Simulation summary

Compound  Space group  Case  Method  Remark  Largest atomic spin magnetic moment [Bohr magnetons]  measured
tetragonal RuCaO4  I41  -  PBEsol  -  0.796  -
K2SrBe2F8  R-3m  Ga substituting for Be, 1 in 8  r2SCAN  doubtful: two programs disagree under PBEsol  0.168  -
Al2ZnO4 spinel  Fd-3m  Pt dopant on a Zn site, 1 out of 4  r2SCAN  doubtful: two programs disagree under PBEsol  1.155  -
trigonal Al2Cu3Ni  P3m1  Pt dopant on a Ni site (next to 6 Cu and 6 Ni), dopant: Pt, 25%  r2SCAN  doubtful  0.512  -
rhombohedral MnCa2I6  R-3  -  r2SCAN+rVV10  -  4.653  -
trigonal BiRh2Ba3O9  P-3m1  -  LDA  -  0.000  -
V3PO7  R3m  (11-20) surface, 8.0 Å film  r2SCAN+D3(BJ)-ATM  -  1.641  -
tetragonal AmOCl(100) surface  P4/nmm  9.9 Å thick  HSE06  -  5.394  -
tetragonal CoSc2Mg2(110) surface  I4/mmm  8.8 Å thick  LDA  -  0.000  -
HfMnO4  P2/c  -  SCAN+rVV10  not the ground state  2.691  -
rhombohedral Ni3PtO6  R3  -  EV93  -  1.433  -
rhombohedral CrCl3  R-3  atomically thin sheet, 2 layers thick  LDA  -  2.695  -
orthorhombic In2MoSbO8  Cmmm  -  optPBE-vdW  not the ground state  0.811  -
M-type GdTaO4  C2/c  -  PBEsol  -  6.805  -
calcite-type NiCO3  -  -  r2SCAN  not the ground state  1.704  ordered moment 1.9 μB (for Ni, at 4.5 K, by neutron diffraction, on a powder)
monoclinic V3Se2S2  Cm  -  HSE06  doubtful: the cells may be in different spin or electronic states, so their differences needn't come from the stated change  2.107  -
monoclinic InAlCr2Se6  Cm  -  vdW-DF-cx  -  3.028  -
monoclinic Pd8MnV2(100) surface  C2/m  13.2 Å thick  HSE06  -  4.518  -
BaMgRu2O8  I-4  -  TASK  -  1.097  -
rhombohedral Bi2MnGeS6  R3  -  PBEsol  not the ground state  2.718  -
trigonal Mn2PbCl6(10-11) surface  P-31m  12.4 Å thick  r2SCAN  -  4.542  -
Ni2Ge3O8  C2/m  (100) surface, 4.7 Å film  LDA  -  1.523  -
cubic ReTl2Cl6  Fm-3m  -  TASK  not the ground state  2.722  -
KCrSeTe  R3m  (11-20) surface, 3.9 Å film  r2SCAN  -  3.189  -
CoIrAl2O8  Immm  -  HSE06  doubtful  0.929  -
ZnB2CrO6  R-3  -  r2SCAN+rVV10  -  1.895  -
trigonal Mn2SrF6(10-11) surface  P-31m  7.0 Å thick  HISS  doubtful: the result may have an error that comes from the set-up or the analysis  4.424  -
monoclinic Cu7Co(010) surface  P21/m  6.2 Å thick  PBEsol  doubtful: the result may have an error that comes from the set-up or the analysis  1.694  -
trigonal MnBaP2S8(10-10) surface  P-3  10.0 Å thick  HSE06  -  3.780  -
trigonal Co2CdF6(10-10) surface  P-31m  9.0 Å thick  r2SCAN+rVV10  -  2.694  -
Rb3TiCl6  R-3  -  AK13  -  0.963  -
monoclinic V3SrO8(110) surface  C2/m  4.7 Å thick  PBEsol  -  0.717  -